- ZrHfGe2S8 (Immm), on the lattice of ZrTiGe2S8: DFT-PBEsol density of states within about 0.4 eV of the Fermi energy 0.208 states/eV per atom
- TiMoCN (P3m1, No. 156): MACE-MPA-0 (machine-learned potential) mean atomic volume 10.3 A^3/atom
- ZrTi5N6 (C2/m, No. 12): DFT (LDA) (remark: doubtful: it includes the strain energy of another functional's geometry) E_f -2.15 eV/atom
- Sc2AlBiO6 (R3, No. 146), under biaxial strain of +2% in the (0001) plane: MS2 calculated E_g 2.63 eV
- Mg2HgSn2S5 (I4/mmm, No. 139): WC (remark: doubtful) density of states within about 0.2 eV of the Fermi energy 0.187 states/eV per atom
- elemental ruthenium, under biaxial strain of -1.2% in the (11-20) plane: EAM (force field) (remark: without LO-TO splitting) highest optical phonon frequency at Γ 301 cm-1
- cobaltous fluoride (P4_2/mnm, No. 136), [100]–[001] shear strain: +4.5%: MACE-MPA-0 (machine-learned potential) energy difference ΔE with respect to the unstrained lattice 2.176 meV atom⁻¹, τ 1.264 GPa
- BC8 germanium, under biaxial strain of +3% in the (110) plane: Tersoff (force field) mean atomic volume 21.8 A^3/atom [measured: unstrained Ge (Fd-3m): volume 22.64 Å³/atom (298 K, diffraction)]
- Ba2SnZrO6 (P4/mmm, No. 123): DFT-PBE min. optical phonon freq. at Γ (imag. as negative) 83.11 cm-1
- Na6PBi (P-6m2, No. 187): revPBE (remark: doubtful: it includes the strain energy of another functional's geometry) E_f -0.33 eV/atom
- VNb2TaS8 (Cmmm): DFT-r2SCAN (remark: doubtful: it includes the strain energy of another functional's geometry) E_f -1.06 eV/atom
- Sr2HfTiO6 (Fm-3m, No. 225), under biaxial strain of -2% in the (001) plane: PET-OMAD-S (machine-learned potential) energy difference ΔE with respect to the unstrained lattice 12.85 meV atom⁻¹, average in-plane normal stress (+ tensile, − compressive) -8.478 GPa
- Cu3Cl2Br (I4/mmm, No. 139): DFT-PBEsol E_f -0.22 eV/atom
- wurtzite gallium monoarsenide (P6_3mc, No. 186): PBE+D3(BJ) (remark: without LO-TO splitting) highest optical phonon frequency at Γ 269 cm-1 [measured: GaAs (P63mc): highest zone-centre phonon 267 cm⁻¹ (nanostructure, Raman scattering at room temperature)]
- Pt4Pb3Si3 (P-6m2): DFT-PBE E_f -0.22 eV/atom
- In5AlN6 (P-4m2, No. 115): DFT (LDA) E_f -0.58 eV/atom
- h-BN (P63/mmc): rev-vdW-DF2 mean atomic volume 8.9 A^3/atom [measured: volume 9.04 Å³/atom (diffraction)]
- SnPtS2Se2, 2D sheet, strained +2.4% along both in-plane axes: PET-OMAD-S (machine-learned potential) energy difference ΔE with respect to the unstrained lattice 11.59 meV atom⁻¹, average in-plane stress σ_2D (+ tensile, − compressive) 1.922 N/m
- BP (P63/mmc): rSCAN density of states within about 0.2 eV of the Fermi energy 0.245 states/eV per atom, mean Fermi speed 11.01 10⁵ m/s
- molybdic anhydride, 2D sheet, strained +1.5% along both in-plane axes: DFT-PBEsol average distance from each atom to its closest neighbor 1.763 angstrom, thickness t measured between outermost atomic centres 6.175 angstrom, minimum first-shell coordination distance d_min of Mo 1.673 angstrom
- SnSiGe2 (Fmm2, No. 42), under biaxial strain of +3% in the (001) plane: LAK calculated E_g 0.00 eV
- CSi7 (R3m): PET-OMAD-S (machine-learned potential) mean atomic volume 17.4 A^3/atom
- IrCoNiSi6 (I4mm), at 12 GPa: DFT-PBE lattice parameter a 3.764 angstrom, c 16.56 angstrom, calculated density 6.769 g/cm^3, average distance from each atom to its closest neighbor 2.301 angstrom, minimum first-shell coordination distance d_min of Ir 2.408 angstrom, longest Ir bond length in the first coordination shell 2.437 angstrom
- In8P6AsSb (Cm, No. 8): PET-MAD-S 1.6 (machine-learned potential) min. optical phonon freq. at Γ (imag. as negative) 36.20 cm-1